Simulation summary

Task: estimate the r2SCAN+SOC result for a (110)-oriented In3Se4 surface (C2/m, monoclinic) (d_slab = 3.8 Å) (remark: doubtful: it includes the strain energy of another functional's geometry).
Answer: specific surface energy 0.24 J m⁻²

Q: What does PBEsol+DMFT give for Te on the Cu site (Te_Cu) in triclinic CuWO4 (P-1, triclinic) (1 in every 4 substituted) (remark: not the ground state)?
A: The long-time d-shell moment in the paramagnet (maximum over sites) is 0.933 Bohr magnetons and the largest instantaneous d-shell magnetic moment is 0.995 Bohr magnetons.

Task: estimate the r2SCAN result for the neutral Fe vacancy (V_Fe) in Sr2Fe2OSe2F2 (I4/mmm, tetragonal) (supercell size: 36 atoms, reference: pure elements) (remark: doubtful: the reference from which the result counts may be unsound).
Answer: energy of formation 0.32 eV

Q: What does rMS-RPBEl give for a (11-20)-oriented PdSe surface (R3m, rhombohedral) (d_slab = 21.2 Å)?
A: The E_vac − EF is 4.93 eV.

Q: What does r2SCAN give for Sn on the Ti site (Sn_Ti) in Ba3ScTi2O9 (P-3m1, trigonal) (1 in every 4 substituted) (remark: doubtful)?
A: The density of states N(E) averaged over approximately EF ± 0.4 eV is 0.494 states/eV per atom, the spin polarization P close to the Fermi level is -39.22 % and the total magnetic moment per cell is 1.943 Bohr magnetons.

Task: estimate the r2SCAN result for the (11-20) surface of 15R-ZnS (R3m) (3.8 Å film).
Answer: theoretical direct gap Eg,dir 3.493 eV
In experiments on bulk ZnS (zincblende, F-43m), the band gap is 3.8 eV (direct).

Q: What does HSE06 give for a neutral B interstitial defect (B_i) in Au2Cu4Sn3Bi3 (P3m1, trigonal) (calculated in a cell of 36 atoms)?
A: The density of states N(E) averaged over approximately EF ± 0.4 eV is 0.321 states/eV per atom.

Task: estimate the PBEsol result for Cl substituting for O (next to 1 W) in WO3 (P63/mcm) (1 in 18) (remark: doubtful).
Answer: substitution energy E_sub 1.76 eV

Q: What does HSE06 give for W on the Ni site (W_Ni) in BaNiO3 (P63mc, hexagonal) (1 in every 6 substituted)?
A: The theoretical largest energy gap near the Fermi level is 2.431 eV, the theoretical gap between the highest occupied and lowest unoccupied levels is 2.431 eV, the total magnetic moment per cell is 2 Bohr magnetons and the maximum site-projected spin moment is 1.622 Bohr magnetons.

Q: What does HSE06 give for a (11-20)-oriented V2ZnN surface (R-3m, rhombohedral) (d_slab = 8.6 Å) (remark: doubtful: it includes the strain energy of another functional's geometry)?
A: The specific surface energy is 2.29 J m⁻².

Task: estimate the HSE06 result for Cd on the In site (Cd_In) (site 7 of 8) in ordered InP0.5As0.375Sb0.125 (Cm, monoclinic) (1 in every 16 substituted) (remark: doubtful: it includes the strain energy of another functional's geometry).
Answer: substitution energy E_sub 0.84 eV

Q: What does HSE06 give for Br on the O site (Br_O) (site 1 of 4) in beta-Ba2TiO4 (1 in every 16 substituted)?
A: The a-axis lattice constant is 6.300 Å, the b is 7.727 Å, the c-axis lattice parameter is 12.48 Å, the ⟨dNN⟩ at the dopant site is 2.663 Å and the ΔV/V (per-atom volumes) is 6.192 %.

Q: What does LDA give for Mo2CoNiSi2 (R3m, rhombohedral) (remark: doubtful: it includes the strain energy of another functional's geometry)?
A: The formation energy is -0.09 eV per atom.

Q: What does PET-OMat-S (machine-learned potential) give for Ca3AgAu2PSb2 (Amm2, orthorhombic)?
A: The atomic volume is 23.5 Å³/atom.

Q: What does r2SCAN give for HfCuSi2 (P4/nmm, tetragonal)?
A: The atomic volume is 15.1 Å³/atom.

Task: estimate the PET-OMat-S (machine-learned potential) result for Na on the Ta site (Na_Ta) in MAX-phase Ta2GaC (1 in every 16 substituted).
Answer: substitution energy E_sub 2.79 eV

Task: estimate the mBEEF result for a (100)-oriented SnSe surface (I4/m, tetragonal) (d_slab = 11.4 Å).
Answer: CBM depth below vacuum 3.81 eV
In experiments on SnSe (orthorhombic (GeS-type, Pnma)), the electron affinity is 4.03 eV ((100) face, photoemission plus optical absorption).

Task: estimate the r2SCAN result for Te on the As site (Te_As) in Sr2Cr3As2O2 (C2, monoclinic) (1 in every 8 substituted).
Answer: density of states N(E) averaged over approximately EF ± 0.4 eV 0.328 states/eV per atom, spin polarization P close to the Fermi level 24.83 %, total magnetic moment per cell 13.3 Bohr magnetons and maximum site-projected spin moment 3.379 Bohr magnetons

Task: estimate the PBEsol result for the neutral Hf vacancy (V_Hf) in NaAg3HfS4 (P-43m, cubic) (supercell size: 36 atoms, reference: pure elements) (remark: doubtful).
Answer: energy of formation 7.75 eV

Q: What does HSE06 give for Y6Rh5Ga (C2/m, monoclinic)?
A: The density of states N(E) averaged over approximately EF ± 0.4 eV is 0.432 states/eV per atom.

Task: estimate the r2SCAN result for Ta2PtNiCu2Al2 (P-4m2, tetragonal).
Answer: atomic volume 14.2 Å³/atom

Task: estimate the N12 result for the (101) surface of SrMgZn (P4/nmm) (7.9 Å film).
Answer: density of states N(E) averaged over approximately EF ± 0.2 eV 0.787 states/eV per atom

Q: What does revTPSS give for Ba2CuH6 (I4/mmm, tetragonal)?
A: The theoretical band-gap energy is 0.00 eV.

Task: estimate the r2SCAN result for CdSn4Te5 (I4, tetragonal).
Answer: density of states N(E) averaged over approximately EF ± 0.2 eV 0.104 states/eV per atom